4H-elemental silver in P6$_{3}$/mmc, No. 194, initial space group P63/mmc; MS2; calculated band gap: 0.0 eV; vs observed: Ag (Fm-3m): band gap = 0 eV (a metal, no gap)
scheelite zirconium germanate; PBEsol; calculated band gap: 3.9 eV
wurtzite boron phosphide; PBE0@PBE; calculated band gap: 2.3 eV; vs observed: BP (F-43m): band gap = 2.1 eV
zinc blende gallium(III) arsenide, under biaxial strain of -4.5% in the (001) plane, other dimensions fixed; HSE06@PBE; calculated band gap: 1.6 eV; vs observed: unstrained GaAs (F-43m): band gap = 1.42 eV (296 K, photoluminescence peak)
BaPb$_{3}$F$_{8}$ in Pm$\bar{3}$m, No. 221; HSE06; calculated band gap: 5.9 eV
fluorite calcium fluoride; PBE; calculated band gap: 7.4 eV; vs observed: optical gap = 11.11 eV (single crystal, synchrotron normal-incidence reflectance)
SrSn3Te4 in Pm-3m; PBE0 (remark: doubtful: the run may have ended in a false, metastable or unconverged electronic or spin state); calculated band gap: 0.0 eV
NbRuRhCu in P4mm, No. 99, constrained to the NbRuRhAl lattice; r2SCAN+D3(BJ); calculated band gap: 0.0 eV
defect chalcopyrite HgGa2Te4 in I-4; HSE06@PBE; calculated band gap: 1.4 eV
antiperovskite Ca3NBi in Pm-3m, on the lattice of Ca3NSb; HSE03; calculated band gap: 0.8 eV
fergusonite lanthanum niobate, under 12 GPa; PBEsol; calculated band gap: 3.6 eV; vs observed: LaNbO4 (monoclinic fergusonite, C2/c) at ambient pressure: band gap = 4.35 eV (powder, UV-vis diffuse reflectance)
ScGaAlN$_{3}$ in P3m1, No. 156, constrained to the ScInAlN$_{3}$ lattice; PBEsol; calculated band gap: 1.3 eV
ZnO in F-43m, +1.2% biaxial strain in the (001) plane; PBEsol; calculated band gap: 0.5 eV; vs observed: unstrained ZnO (zinc blende, F-43m): band gap = 3.27 eV
Pb$_{2}$NH in R$\bar{3}$m, No. 166; LDA; calculated band gap: 0.0 eV
sodium indate in R$\bar{3}$m, No. 166, +3.6% (0001) biaxial strain; HSE06@PBE; calculated band gap: 3.2 eV; vs observed: NaInO2 (R-3m): optical gap = 3.85 eV (from a Tauc plot, at an unstated temperature, by diffuse reflectance, on a powder)
half-Heusler MgAuSn; WC; calculated band gap: 0.0 eV
AlB2-type ZrB2 in P6/mmm, at 10 GPa; RPBE; calculated band gap: 0.0 eV
rock-salt RbI in Fm-3m, at 1 GPa; HSE06; calculated band gap: 5.2 eV; vs observed: RbI (Fm-3m) at ambient pressure: band gap = 6.37 eV
beta-cristobalite silicon dioxide in I$\bar{4}$2d, No. 122; PBE; calculated band gap: 6.6 eV; vs observed: SiO2 (quartz, P3121): band gap = 9.0 eV (approximate)
barium monoxide in P6$_{3}$/mmc, No. 194; PBE; calculated band gap: 2.3 eV; vs observed: BaO (Fm-3m): band gap = 3.8 eV
lithium zinc phosphide in F$\bar{4}$3m, No. 216; LDA; calculated band gap: 1.1 eV; vs observed: band gap = 2.04 eV (half-Heusler)
zinc blende boron nitride; MS2; calculated band gap: 5.0 eV; vs observed: band gap = 6.17 eV (zincblende)
marcasite FeTe2 in Pnnm; r2SCAN; calculated band gap: 0.4 eV; vs observed: band gap = 0.92 eV (thermal gap)
disodium oxide in Fm$\bar{3}$m, No. 225, under 5 GPa; GW (G0W0@PBE); calculated band gap: 4.3 eV
SnGe in F-43m, -1.5% biaxial strain in the (001) plane; WC; calculated band gap: 0.0 eV
TaNi$_{2}$Ga in Fm$\bar{3}$m, No. 225; WC; calculated band gap: 0.0 eV
zinc blende gallium(III) phosphide, under 1 GPa; PBE+D3 (remark: doubtful); calculated band gap: 1.6 eV; vs observed: GaP (F-43m): band gap = 2.2 eV (p-type)
YScGa$_{2}$N$_{4}$ in P4mm, No. 99; HSE03; calculated band gap: 1.3 eV
ordered Sc$_{0.5}$Al$_{0.5}$N in P$\bar{4}$m2, No. 115; revPBE; calculated band gap: 2.2 eV
rock salt cesium chloride in Fm$\bar{3}$m, No. 225; GW (G0W0@PBE); calculated band gap: 7.6 eV; vs observed: CsCl (Pm-3m): band gap = 8.3 eV
8H-silicon carbide, initialized in form 2 of P63mc; HSE06; calculated band gap: 2.7 eV; vs observed: band gap = 2.86 eV (8H, indirect, exciton gap)
TaWSi$_{4}$ in P4/mmm, No. 123; optB88-vdW; calculated band gap: 0.0 eV